[DFT (PBEsol)] CaAg2S2 (I4/mmm, no. 139): average volume per atom = 19.5 Å^3/atom
[DFT (PBEsol)] V5Ge (Cmmm, no. 65): average volume per atom = 13.0 Å^3/atom
[DFT (PBEsol)] Sc3GaO (P63/mmc, no. 194): average volume per atom = 16.1 Å^3/atom
[r2SCAN meta-GGA] Sc4Y3N7 (R3m, no. 160): average volume per atom = 12.8 Å^3/atom
[PET-MAD-S 1.6 (machine-learned potential)] AgBiF4 (I41/amd, no. 141), +2.4% biaxial strain in the (001) plane: average volume per atom = 15.6 Å^3/atom
[PBEsol+D4] AgSbF4 (P4/mmm): average volume per atom = 14.3 Å^3/atom
[rMS-RPBEl] WZnAl2 (I-4m2, no. 119): average volume per atom = 14.6 Å^3/atom
[r2SCAN meta-GGA] Ba2HfZrSi2O10 (P-1, no. 2): average volume per atom = 13.7 Å^3/atom
[GFN1-xTB (tight binding)] W2HfMoS8 (P3m1, no. 156) (remark: doubtful: it relaxed to a cell whose proportions differ from the given one's by over 8%): average volume per atom = 18.2 Å^3/atom
[r²SCAN+SOC] NbB3 (R-3m, no. 166): average volume per atom = 9.9 Å^3/atom
[optB86b-vdW] PdInNiSn2 (P3m1): average volume per atom = 19.8 Å^3/atom
[DFT-LDA] KNCO (R3m): average volume per atom = 17.8 Å^3/atom
[DFT (PBEsol)] HfTiInAl (P4mm): average volume per atom = 18.3 Å^3/atom
[PET-OMat-S (machine-learned potential)] Ca2AgPt3 (R-3m, no. 166): average volume per atom = 19.7 Å^3/atom
[HSE06 hybrid DFT] ScNbMoGa (P4mm, no. 99), -0.5% biaxial strain in the (110) plane: average volume per atom = 17.5 Å^3/atom
[HSE06 hybrid DFT] AgGa3 (P4/mmm, no. 123): average volume per atom = 17.8 Å^3/atom
[DFT (PBEsol)] ScNi2Al (P63/mmc, no. 194): average volume per atom = 14.1 Å^3/atom
[MACE-MPA-0 (machine-learned potential)] TaMoCN (Pmn21, no. 31): average volume per atom = 10.7 Å^3/atom
[HSE06 hybrid DFT] fcc copper: average volume per atom = 12.0 Å^3/atom; vs lab value: volume = 11.49 Å³/atom (180 K, diffraction)
[PET-OMat-S (machine-learned potential)] Pb6HgS6Se (R3m, no. 160) (remark: doubtful: it relaxed to a cell whose proportions differ from the given one's by over 8%): average volume per atom = 34.8 Å^3/atom
[MS-B86bl] YTaAs (I4/mmm, no. 139), +1.5% biaxial strain in the (001) plane: average volume per atom = 20.8 Å^3/atom
[HSE06 hybrid DFT] NbNiGe (I4/mmm): average volume per atom = 14.1 Å^3/atom
[rVV10] Hf2PtSe6 (P-3m1, no. 164): average volume per atom = 24.7 Å^3/atom
[SevenNet-0+D3(BJ) (machine-learned potential)] carbon dioxide (CO2) (P42/mnm, no. 136), at 4 GPa: average volume per atom = 11.2 Å^3/atom; vs lab value: CO2 (Pa-3) at ambient pressure: volume = 14.82 Å³/atom (150 K, diffraction)